First-principles data

Within HSE06, Cu2CdGeSeS3 (space group Cm, #8) is found to have a cell volume per atom of 20.9 Å³ per atom.
C17H23 (space group P-3, #147) was studied in HSE06, where its calculated lowest direct bandgap equals 3.10 eV.
Lu8O11 (space group Cc, #9) was studied in r2SCAN, where its cell volume per atom equals 14.7 Å³ per atom.
Within r2SCAN+rVV10, the Zn3Se2S(101) surface (space group Cc, #9) is found to have a surface energy per unit area of 0.60 J m⁻².
Within r2SCAN, Bi15CuTi15MoO56 (space group C2, #5) is found to have a formation energy of -2.37 eV/atom.
Ti3VRe2O (space group Fd-3m, #227) was studied in r2SCAN, where its volumetric mass density equals 10.01 g/cm³, its decomposition energy (negative if stable) equals 70 meV per atom and its DOS at E_F equals 0.36 per eV per atom.
Within r2SCAN+rVV10, BiS (space group P-3m1, #164) is found to have a K_0 of 35 GPa.
Within HSE06, BaLu2Te4 (space group R-3m) is found to have a calculated band gap of 1.30 eV.
DyFeSi (space group P4/nmm, #129) was studied in r2SCAN, where its volumetric mass density equals 7.58 g/cm³, its decomposition energy (negative if stable) equals 48 meV per atom and its DOS at E_F equals 0.81 per eV per atom.
V15OsB16 (space group Pmm2, #25) was studied in r2SCAN, where its rigidity modulus equals 242 GPa and its modulus of elasticity in tension equals 570 GPa.
ordered In0.75Ga0.25Te (space group R3m, #160) was studied in r2SCAN+rVV10, where its volumetric mass density equals 5.58 g/cm³ and its cohesive energy equals 3.04 eV/atom.
Within r2SCAN, Ca3AlGe2 (space group Pnma, #62) is found to have a volumetric mass density of 3.12 g/cm³, a decomposition energy (negative if stable) of 40 meV per atom, a cohesive energy of 3.55 eV/atom and a DOS at E_F of 0.29 per eV per atom.
KBa2SbS5 (space group I4/mcm, #140) was studied in r2SCAN+rVV10, where its rigidity modulus equals 19 GPa and its modulus of elasticity in tension equals 48 GPa.
Within r2SCAN, Zn3V2O8 (space group P21/c, #14) is found to have a volumetric mass density of 4.08 g/cm³, a decomposition energy (negative if stable) of 18 meV per atom and a cohesive energy of 4.94 eV/atom. In experiments on Zn3V2O8 (Cmce), the density is 5000 kg/m³.
Within r2SCAN, SiB2S (space group I-42d, #122) is found to have a net spin moment of 0.00 μ_B/atom.
Ca12Ga11Si12AsN36 (space group P1, #1) was studied in HSE06, where its calculated band gap equals 3.64 eV.
Within r2SCANh, GeTa2O6 (space group P1) is found to have a formation energy of -2.60 eV/atom.
Sr3GaSb3 (space group P21/c, #14) was studied in r2SCAN+rVV10, where its calculated band gap equals 0.55 eV.
Sr3Cu2Sc2O5Te2 (space group I4/mmm, #139) was studied in HSE06, where its calculated lowest direct bandgap equals 2.85 eV and its calculated band gap with SOC equals 2.56 eV.
GaCrO3 (space group C2/c, #15) was studied in r2SCAN+U, where its volumetric mass density equals 5.35 g/cm³ and its decomposition energy (negative if stable) equals 1 meV per atom.
Within r2SCAN, V9W5Se24 (space group Pmm2, #25) is found to have a rigidity modulus of 44 GPa and a modulus of elasticity in tension of 105 GPa.
Within HSE06, CrSn2O4(PO4)2 (space group P21/c, #14) is found to have a calculated band gap of 3.62 eV.
CuAl3P2Se2 (space group P-4m2, #115) was studied in HSE06 with spin-orbit coupling where it matters, at 300 K, where its valence-band DOS effective mass m_d* from HSE06 equals 1.46 m_0.
Cs2TeO3 (space group P321) was studied in r2SCAN, where its cell volume per atom equals 26.6 Å³ per atom.
Within r2SCAN+rVV10, CsCu3Ge4Si3S12 (space group P-43n, #218) is found to have a volumetric mass density of 3.72 g/cm³, a decomposition energy (negative if stable) of -21 meV per atom and a cohesive energy of 4.16 eV/atom.
the CdAlBS4(103) surface (space group I-4, #82) was studied in r2SCAN+rVV10, where its surface energy per unit area equals 0.64 J m⁻².
Within r2SCAN, the BaCu7HgIn7O16(120) surface (space group C2/m, #12) is found to have a surface energy per unit area of 0.67 J m⁻².
BaAl2Te4 (space group Cccm) was studied in r2SCAN+rVV10, where its cell volume per atom equals 35.2 Å³ per atom. In the lab, BaAl2Te4 (P4/nbm) shows a volume of 34.77 Å³/atom (diffraction).
Within PET-MAD, by classical dynamics at 300 K, LiAu14Zn10In3 (space group P1, #1) (temperature: 600) is found to have a linear thermal expansion coefficient at room temperature from molecular dynamics with a universal interatomic potential of 30.0 10⁻⁶/K.
Tl2CdO2 (space group P-3m1, #164) was studied in r2SCAN, where its cell volume per atom equals 19.1 Å³ per atom.
Within HSE06+D3, ordered Mg0.75Cd0.25Te (space group Pmn21, #31) is found to have a net spin moment of 0.00 μ_B/atom.
Within HSE06, CaBi2O6 (space group P-31m, #162) is found to have a calculated lowest direct bandgap of 2.83 eV and a calculated band gap with SOC of 2.70 eV.